Calculated properties

Task: estimate the r2SCAN+rVV10 result for monoclinic InBa3N (C2/m, no. 12).
Answer: volume 35 Å^3/atom

Task: estimate the r2SCAN meta-GGA result for trigonal IrRh2Sc3 (P-3m1, no. 164).
Answer: electronic DOS at the Fermi energy 0.29 per eV per atom

Q: What does r2SCAN meta-GGA give for monoclinic Rh2Co (Cm, no. 8)?
A: The second-order elastic constant C44 is 105 GPa, the second-order elastic constant C55 is 115 GPa, the second-order elastic constant C66 is 103 GPa, the second-order elastic constant C15 is -23.8 GPa, the second-order elastic constant C25 is 8.7 GPa and the second-order elastic constant C35 is 10.0 GPa.

Task: estimate the r2SCAN meta-GGA result for rhombohedral Mn8ZrHf3 (R3m, no. 160).
Answer: average Bader volume of Hf 15.8 Å3, average Bader volume of Zr 15.3 Å3 and average Bader volume of Mn 16.1 Å3

Q: What does r2SCAN+rVV10 give for triclinic C16H14Cl2N2O2 (P-1, no. 2)?
A: The volume is 10 Å^3/atom.
As measured, it has a volume of 10.34 Å³/atom (273 K, diffraction).

Task: estimate the r2SCAN+U+rVV10 result for Rb2TlFeCl6 (R-3m).
Answer: unsigned on-site spin magnetic moment (Fe, w/ SOC) 4.02 μ_B

Q: What does r2SCAN meta-GGA give for tetragonal NiMn4Zr5 (P4/mmm, no. 123)?
A: The mean Bader effective charge Q_B of Zr is 0.86 e, the mean Bader effective charge Q_B of Mn is -0.75 e and the mean Bader effective charge Q_B of Ni is -1.34 e.

Task: estimate the r2SCAN meta-GGA result for Ti2AgC (R-3m).
Answer: width of the hyperbolic region 0.00 eV and average interband contribution to Im(ε) in the 800–2500 nm range 45

Task: estimate the r2SCAN meta-GGA result for monoclinic Al2Pt4La3 (C2/m, no. 12).
Answer: resistivity × MFP, worst axis 24.4 ×10⁻¹⁶ Ω m²

Task: estimate the r2SCAN+rVV10 result for orthorhombic tungsten(VI) fluoride.
Answer: volume 14 Å^3/atom
Experimentally, it has a volume of 14.36 Å³/atom (diffraction).

Q: What does r2SCAN+rVV10 give for monoclinic PuLi2Cl8 (C2/m, no. 12)?
A: The on-site magnetic moment m_Pu is 3.84 μ_B.

Task: estimate the r2SCAN+U result for NaCa3Mg3FeSi8O24 (P2).
Answer: magnetic moment per atom 0.1 μB/atom